- AlF$_2$* → AlF* + F* on Al/Ru-terminated RuAl(110): harmonic transition-state theory on optB88-vdW//rev-vdW-DF2 (remark: the same calculation in rev-vdW-DF2 missed its lab check on barriers) log10 of the forward rate constant in s⁻¹ at 200 °C 8.2, log10 of the forward rate constant in s⁻¹ at 300 °C 9.1, log10 of the forward rate constant in s⁻¹ at 400 °C 9.7, log10 of the site-normalized backward rate constant in s⁻¹ at unit coverages, 300 °C 12.4
- the reaction Ru(CH2CHCH2)2(cod)* → Ru(CH2CHCH2)(CH2CHCH)(cod)* + H* on Ru(0001) precovered with 7.5 CO per nm², 1.59 nm² cell, cod: 1,5-cyclooctadiene: harmonic transition-state theory on rev-vdW-DF2 (remark: this method missed its lab check on clean surfaces' barriers; may be too fast, as any rise to the separated fragments isn't counted) log10 of the forward rate constant in s⁻¹ at 200 °C 8.0, log10 of the forward rate constant in s⁻¹ at 300 °C 8.9, log10 of the forward rate constant in s⁻¹ at 400 °C 9.5
- reaction TiCpCl3(g) + 7/4 Si2H6(g) → TiSi2(s) + 3/2 SiCl2(g) + 5/2 C2H2(g) + 21/4 H2(g): ωB97M(2) with measured sublimation enthalpies and rev-vdW-DF2's formation energy of the solid (remark: the same calculation in ωB97M-V missed its lab check) ΔH(298 K) of reaction 6.70 eV
- WC (space group P-6m2), F trapped at a vacancy of W, 2 W and 6 C around the fluorine atom: r2SCAN q$_{Bader}$(F) -0.68 e, F Bader volume 8.1 Å^3
- missing O atom with S added, near the boundary of amorphous HfO$_2$ on amorphous In$_2$O$_3$, 0.0 Å from interface 1 on the amorphous HfO$_2$ side: HSE06 (remark: one site in one model) total spin moment in charge state +1 1 μB, shortest bond length of the S atom, to In, charge state +1 2.510 Å, IAO partial charge on S (charge state +1) -0.21 e, largest local magnetic moment by Hirshfeld analysis, on S, charge state +1 0.40 μB
- [Ga(C$_6$H$_6$NO$_6$)(H$_2$O)$_2$] species in an aqueous medium, octahedral, singlet, ligand bound by 1 amine N and 3 carboxyl O; ligand, in any protonation state: nitrilotriacetate: ωB97M-V/SMD//B3LYP-D4 with no outer waters HOMO eigenvalue -10.182 eV, LUMO energy (may be a diffuse state) 0.530 eV, continuum solvation energy -259.2 kJ mol⁻¹, net dipole moment 13.81 D
- intermediate in the aqueous cleavage of the Si-O bond of Si(OH)3-OB(OH)3⁻ (a cluster model of borosilicate glass) by HO2⁻ (keeping its O-O bond), 3 further explicit waters, etchant at 1 mol/L, associative path; at this point: adduct: B3LYP-D4/C-PCM (remark: continuum solvation is poor at so high a charge) Si(central)–O(leaving) bond length 1.660 Å
- ferroelectric orthorhombic (Pca2_1) ZrO$_2$(111) sandwiched between short-circuited Cr(111) electrodes, single-domain ferroelectric 6 cation planes thick, misfit taken up by straining bcc Cr, abrupt interfaces, taking P = 0 for cubic fluorite: r2SCAN+rVV10 (remark: not checked against measurements; the electrode is strained by up to 6.5%; an electrode reconstructed) polarization along the film normal for the mid-film structure at zero electric field, with respect to cubic fluorite 38.4 μC/cm², out-of-plane lattice strain in the center of the film relative to bulk under the same in-plane strain -0.2 %
- bare amorphous HfO2, surface Hf atom (bonded to 5 O, and to F of the adsorbate; 1.7 Å below the adsorbate-free surface's top heavy atom) beside reacted HF (split into F (on Hf) and H (on O)), coverage 0.84 per nm²: r2SCAN ΔSCF on r2SCAN+rVV10 geometries (remark: its lab check passed, but had no case like this; one small patch, and a learned potential made the glass; its calibration, in a metal, may not carry over; other products may be lower; less sure for a transition metal in a compound) Hf 4f7/2 core-level binding energy (CLBE, from the surface's pre-adsorption vacuum level, aligned to one measured peak) 22.10 eV
- IrSi (space group Pnma), MnP-type structure, axes b < a < c: RPBE lattice parameter along the a axis 5.593 Å, b-axis lattice constant 3.288 Å, lattice constant c 6.333 Å [observed: a = 5.546 Å (powder, on the paper's own axes)]
- indium zinc oxide (amorphous, 1 In per 2 Zn), O atom (bonded to 4 Zn; 3.21 Å from the defect) at an O vacancy (charge 0; the missing O was bonded to 4 Zn; nearest metals Zn at 1.6 Å, Zn at 1.7 Å, Zn at 1.8 Å, Zn at 2.4 Å and Zn at 3.4 Å): r2SCAN (remark: not checked against measurements; a learned potential made the glass; with the core hole its sign may differ) initial-state O 1s core-level binding energy shift relative to the O average in the defect-free film 0.58 eV, change in the atom's initial-state O 1s binding energy on introducing the defect 0.00 eV
- Dy2O3 (space group Ia-3), Br on O's site: HSE06 (remark: a lower state may be missing; a charge may not be stable; the host's gap may be too narrow; this method missed its lab check; 4f levels left out) (0/1-) CTL above the VBM 5.40 eV, (0/1-) CTL below the CBM 0.06 eV
- HfZrO$_4$ (space group Pc), complex formed by a substitutional tungsten impurity at the hafnium site and a substitutional aluminum impurity at the zirconium site, polar orthorhombic phase, Hf and Zr in alternate (001) planes, charge -3, spin 1, about C1 symmetry, nucleus: Al with 6 O at 1.83 to 2.09 Å, part of the defect, 3.66 Å from the atom with the most spin: r2SCAN on HSE06 geometries quadrupole coupling constant C$_Q$(²⁷Al) -6.19 MHz, ∫(ρ↑ − ρ↓) dV over the atom's Voronoi cell 0.008 electrons
- otherwise hydrogen-covered germanium (001)-(2×1) surface, reaction SiH2Br2(g) → SiH2Br* + Br* (dissociative adsorption) at the two atoms of one dimer (bare Ge and bare Ge), lateral cell area of 2.56 nm²: HSE06-D3(BJ)//r2SCAN+rVV10 with a ωB97M-V cluster correction (remark: not checked against measurements) energy of adsorption before reaction, with negative values for bound states -0.59 eV, energy of reaction, from isolated reactants to product -1.88 eV
- surface-hydroxylated m-ZrO$_2$(001) (7.5 OH_br/nm²), reacted SiMe3Cl (split into C3H9Si (on O) and Cl (on Zr)), adsorbate coverage of 0.93 per nm²: r2SCAN on r2SCAN+rVV10 geometries (remark: other products may be lower) ΔE$_{vac}$ relative to the adsorbate-free surface -0.06 eV
- AlN, complex formed by an aluminum vacancy and a substitutional zirconium impurity at the aluminum site, charge 0, spin 1, about Cs symmetry, nucleus: Zr with 5 N at 1.95 to 2.57 Å, part of the defect, 4.27 Å from the atom with the most spin: DD-PBE0 on HSE06 geometries (remark: the sign means little, as η is near 1) quadrupolar coupling constant of ⁹¹Zr -38.0 MHz